Computed values

crystal  symmetry  system  functional  remark  result  lab value
orthorhombic CsO  Immm  -  PBE  -  lowest optical phonon at the zone centre (negative if imaginary) 61.24 cm⁻¹  -
cubic CRu₃Zr  Pm3̄m  at 2 GPa  PBE+rVV10L  -  calculated band gap 0.0 eV  -
orthorhombic AlGaN₃Y  Imm2  +2.4% biaxial strain parallel to (001)  HSE06@PBE  -  calculated smallest direct gap 2.440 eV  -
rhombohedral ordered Hf₀.₅Zr₀.₅NiSn  R3m  -2% uniaxial deformation along [0001]  PBE  -  mean electron mass 0.50 m_e  -
rhombohedral Cl₂Fe  R3̄m  +1.5% biaxial strain parallel to (0001)  r²SCAN  -  density of states within about 0.2 eV of the Fermi level 0.759 states/eV per atom; mean Fermi velocity 1.560 10⁵ m/s; spin polarisation near the Fermi level -100 %; largest spin moment on one atom 3.615 μB  unstrained Cl2Fe (hexagonal, R-3m): ordered moment = 4.4 μB (for Fe, neutron diffraction)
orthorhombic ordered PbZr₀.₅Ti₀.₅O₃  Pmm2  -  SevenNet-l3i5 (machine-learned potential)  -  volume 14 Å³/atom  -
ScHf3Al12  P4mm  -  PBEsol  -  density of states within about 0.4 eV of the Fermi level 0.295 states/eV per atom  -
tetragonal Se₅Sn₄Zn  I4/mmm  -  PBE  doubtful  density of states within about 0.2 eV of the Fermi level 0.079 states/eV per atom  -
hexagonal AgCoCu₂  P6̄m2  -  PET-OMat-S (machine-learned potential)  -  shear modulus (Hill average) 42.40 GPa; Young's modulus (Hill average) 114.9 GPa; elastic constant C11 204.7 GPa; elastic constant C12 122.0 GPa; elastic constant C13 82.87 GPa; elastic constant C33 210.1 GPa  -
hexagonal HfMoN₄W₂  P6̄m2  +0.5% uniaxial deformation along [0001]  SevenNet-l3i5 (machine-learned potential)  -  volume 11 Å³/atom  -
CsBa2AsBr2  P-6m2  -0.75% biaxial strain in the (0001) plane  PBE  without LO-TO splitting  top optical phonon 155 cm-1  -
2H delafossite AgInO₂  -  -  HSEsol  -  calculated smallest direct gap 2.506 eV  AgInO2 (3-layer polytype, R-3m): smallest direct gap = 3.0 eV (powder, diffuse reflectance)
monoclinic MnMo₂NiO₈  C2/m  -  PBE+U  -  largest spin moment on one atom 4.570 μB  -
orthorhombic ordered Ba₀.₅Sr₀.₅Hf₀.₅Ti₀.₅O₃  Pmmm  +0.75% uniaxial deformation along [001]  PBE  -  mean electron mass 0.68 m_e  -
YScAlN3  P3m1  -  LDA  doubtful: the gap is so narrow that the bands may be inverted  mean electron mass 0.27 m_e  -
rhombohedral Cd₂HfO₆Sn  R3  -  PBE  -  density 7.901 g/cm³; mean distance to the nearest neighbour 2.106 Å; lattice constant a 5.588 Å; lattice constant c 14.41 Å; mean distance from the Cd site to its 3 nearest neighbours 2.237 Å  -
tetragonal FeMnPt₆  P4/mmm  -1.6% biaxial strain parallel to (100)  PBEsol  -  net moment 1.1 μB/atom  -
orthorhombic Zn  Fmmm  -  PBE  -  density of states within about 0.2 eV of the Fermi level 0.240 states/eV per atom  -
trigonal C₃Cr₂SiZr₂  P3m1  -  SevenNet-0 (machine-learned potential)  without LO-TO splitting  top optical phonon 655 cm-1  -
CrCoNi2B4  Pm  -0.75% biaxial strain in the (001) plane  PBEsol  -  density of states within about 0.2 eV of the Fermi level 0.499 states/eV per atom; energy relative to the unstrained cell 1.076 meV/atom; mean in-plane stress, positive in tension -2.856 GPa  -
33R-CSi  -  -1.5% uniaxial deformation along [112̄0]  r²SCAN  -  hole mass (harmonic mean over directions) 0.676 m_e; energy relative to the unstrained cell 3.769 meV/atom; uniaxial stress, positive in tension -7.804 GPa  unstrained CSi (4H, P63mc): hole mass = 1 m_e (density-of-states)
tetragonal PtRhTa₆  P4/mmm  fixed W₆RhPt cell  PBEsol  -  density of states within about 0.2 eV of the Fermi level 0.921 states/eV per atom  -
VCr3C4  Pmmm  -  PBE  -  net moment 0.4 μB/atom  -
rhombohedral MgO  R3̄m  +1% biaxial strain parallel to (0001)  PBE  -  mean electron mass 0.38 m_e  -